First-principles data

We ran r2SCAN on LuPO4 (lutetium(III) phosphate) [Cmcm] (remark: without LO-TO splitting) and found that its highest optical phonon frequency at Γ is 1098 cm⁻¹. In experiments on LuPO4 (I41/amd), the highest zone-centre phonon is 1069 cm⁻¹ (single crystal, polarized micro-Raman at room temperature).